Simulation summary

formula  symmetry  case  method  result  expt.
1T-platinum disulphide  -  +3% biaxial strain in the (10-10) plane, other dimensions held  HISS  calculated direct band gap 2.134 eV  -
burnt lime  No. 194  -  GLLB-SC  calculated direct band gap 6.850 eV  CaO (phase not stated): smallest direct gap = 6.93 eV (85 K, from exciton states)
Li₂InYSe₄ (lithium indium yttrium selenide)  No. 10  -  MGGAC  calculated direct band gap 1.932 eV  -
CuLaO₂ (copper lanthanum oxide)  No. 166  -  PBEsol  calculated direct band gap 1.661 eV  -
ordered Ga₀.₆Al₀.₄P₀.₄Sb₀.₆  No. 160  -  HISS  calculated direct band gap 1.163 eV  -
tetragonal scheelite bismuth vanadium tetraoxide  -  +1.5% biaxial strain in the (110) plane  HSE06  calculated direct band gap 3.439 eV  -
BeCdSeTe  No. 25  +1.5% biaxial strain in the (100) plane, other dimensions held  HSE06  calculated direct band gap 1.648 eV; ΔE vs. the undeformed cell 4.682 meV per atom; mean in-plane stress σ∥ (positive = tensile) 1.919 GPa  -
YSc₂AlN₄ (yttrium scandium aluminum nitride)  No. 166  -0.8% biaxial strain in the (10-10) plane  M06-SX  calculated direct band gap 2.623 eV  -
In2Al3N5  R-3m  -  LAK  calculated direct band gap 3.234 eV  -
ordered AlAs₀.₄P₀.₆  No. 160  -0.75% biaxial strain in the (0001) plane  PBEsol  calculated direct band gap 2.129 eV  -
K₂CsNbO₄ (potassium cesium niobium oxide)  No. 82  -  HISS+SOC  calculated direct band gap 5.721 eV  -
ordered Si₀.₅Sn₀.₅  No. 58  -  revPBE0  calculated direct band gap 1.540 eV  -
BN  F-43m  -  LDA  calculated direct band gap 8.702 eV  BN (hexagonal layered, P63/mmc): smallest direct gap = 6.36 eV (film, 300 K, photocurrent excitation spectroscopy)
aluminium tetraoxycarbide  No. 82  -  LDA  calculated direct band gap 3.592 eV  -
SrCdAsI  R-3m  -  HISS  calculated direct band gap 1.749 eV  -
Cs2CaGeCl6  Fm-3m  -  HSE06  calculated direct band gap 4.751 eV  -
Cs3TaS2Se2  Fmm2  -1% biaxial strain in the (001) plane  GLLB-SC  calculated direct band gap 4.457 eV  -
caesium lead bromide  No. 63  +2.4% biaxial strain in the (010) plane  HSE06  calculated direct band gap 3.599 eV  -
ordered NbOI₀.₅Br₁.₅  No. 1  +1% uniaxial strain along [010]  HISS  calculated direct band gap 2.362 eV  -
Be₂N₃P  No. 36  +1.5% uniaxial strain along [001], other dimensions held  HSE06  calculated direct band gap 6.496 eV  -
Al₂In₂NP₃  No. 5  -  mBJ  calculated direct band gap 1.423 eV  -
ordered BeSn₀.₅Si₀.₅As₂  No. 82  +0.8% biaxial strain in the (110) plane  evGW0@r²SCAN  calculated direct band gap 1.630 eV  -
BaMgOPo  No. 186  +3% biaxial strain in the (0001) plane, other dimensions held  HSE06  calculated direct band gap 2.476 eV; ΔE vs. the undeformed cell 14.94 meV per atom; mean in-plane stress σ∥ (positive = tensile) 2.626 GPa  -
Cu₂GeSSeTe  No. 4  -  HSE06  calculated direct band gap 0.830 eV  -